Calculated properties

At the PBEsol level, TiCoSi (space group Pnma) shows an E$_{form}$ of -0.9 eV per atom. According to PBE, Y2In (space group P63/mmc) has an E$_{form}$ of -0.4 eV per atom. According to Stillinger-Weber (force field), ordered Cd$_{0.5}$Zn$_{0.5}$Se$_{0.5}$Te$_{0.5}$ (space group Pmm2, no. 25) has a cell volume per atom of 28 Å³/atom. According to r2SCAN, NbW$_2$CrAsP (space group P4mm, no. 99) (SL with (m, n) = (1, 1)) (remark: doubtful: it includes the strain energy of another functional's geometry) has an E$_{form}$ of -0.1 eV per atom. At the HSE06 level, a 2D form of tungsten(IV) selenide (WSe$_2$) (two monolayers in the same orientation, selenium above selenium) (remark: doubtful: the step to a band edge, which was taken from another method's bands, may not hold here) shows an ionization potential (IP) of 5.5 eV. According to LDA, a 2D form of germanium carbide (GeC) (two monolayers in the same orientation, carbon above carbon) has an ionization potential (IP) of 4.6 eV. According to PBEsol, ordered CdS$_{0.5}$Te$_{0.25}$Se$_{0.25}$ (space group I-42m, no. 121) has an E$_{form}$ of -0.5 eV per atom. In experiments on Li2SrTa2O7 (I4/mmm), the volume is 11.83 Å³/atom (diffraction). According to AM05, Li2SrTa2O7 (space group I4/mmm) has a cell volume per atom of 12 Å³/atom. At the HSE06@PBE level, a 2D form of SnSb$_2$Se$_2$Te$_2$ (bilayer, one layer rotated by 180°, Te directly above Se) (remark: doubtful) shows an ionization potential (IP) of 5.0 eV. According to r2SCAN+D4, In2NSb (space group P-4m2) has a calculated energy band gap of 0.0 eV. According to MACE-MPA-0 (machine-learned potential), PdPtAs$_4$ (space group P-1, no. 2) (SL with (m, n) = (1, 1)) has an E$_{form}$ of -0.3 eV per atom. According to PBEsol, a 2D form of GeBi$_2$SeTe$_3$ (two monolayers in the same orientation, tellurium above selenium) (remark: doubtful) has a workfunction of 4.2 eV. According to PBE, ordered CaTe$_{0.5}$Se$_{0.5}$ (space group P4/nmm, no. 129) (SL with (m, n) = (4, 4)) has a calculated energy band gap of 1.4 eV. At the TPSS level, FeNiB2 (space group Pmn21) shows a density of states within about 0.4 eV of the Fermi energy of 0.466 states/eV per atom. According to PBEsol, SrTl$_2$ (space group P6$_3$/mmc, no. 194) has an E$_{form}$ of -0.4 eV per atom. According to PBE, Si4C2SnGe (space group Pm) (2 + 2 superlattice) has a cell volume per atom of 17 Å³/atom.